| formula | symmetry | case | functional | remark | result | expt. |
|---|---|---|---|---|---|---|
| Cs3TlGa2O6 | C2/m | - | evGW@r2SCAN | - | calculated energy gap 3.40 eV | - |
| Cd$_6$S$_2$SeTe$_3$ | Cm, no. 8 | Se$_\text{S}$ (q = 0) (site 2 of 2), relative to the pure elements, supercell of 36 atoms | MACE-MPA-0 (machine-learned potential) | - | formation energy -0.09 eV | - |
| CuGa$_4$Al | I4/mcm, no. 140 | - | BEEF-vdW | - | D(E) averaged from about 0.4 eV below to about 0.4 eV above E$_F$ 0.311 states/eV per atom | - |
| MgNbOsGa (110) | F$\bar{4}$3m, no. 216 | film thickness 6.6 Å | HISS+SOC | doubtful | WF 4.30 eV | - |
| stibnite Sb$_2$S$_3$ | - | Ta$_\text{Sb}$ (5-fold site), 1 out of 16 | hybrid DFT (HSE06) | doubtful: the moment doesn't fit the electron count, so bands are partly filled on this k-mesh | calculated largest eigenvalue gap in the neighborhood of the Fermi level 0.844 eV; calculated energy gap between occupied and unoccupied states 0.000 eV; net μ$_{spin}$ per cell 1 μ_B; largest local magnetic moment (spin contribution) 0.531 μ_B | undoped Sb2S3 (orthorhombic stibnite, Pnma): band gap = 1.7 eV (single crystal, optical absorption) |
| Nb$_2$Ru (001) | I4/mmm, no. 139 | film thickness 14.4 Å | DFT (r2SCAN) | - | WF 4.08 eV | - |
| chalcopyrite CuGaS$_2$ | - | Zn$_\text{Ga}$, 1 out of 8 | hybrid DFT (HSE06) | doubtful | calculated largest eigenvalue gap in the neighborhood of the Fermi level 2.205 eV | undoped CuGaS2 (chalcopyrite, I-42d): band gap = 2.4 eV |
| MoSTe | Pnma, no. 62 | N$_\text{S}$, 1 out of 8 | optB88-vdW | doubtful | net μ$_{spin}$ per cell 0.328 μ_B; largest local magnetic moment (spin contribution) 0.063 μ_B | - |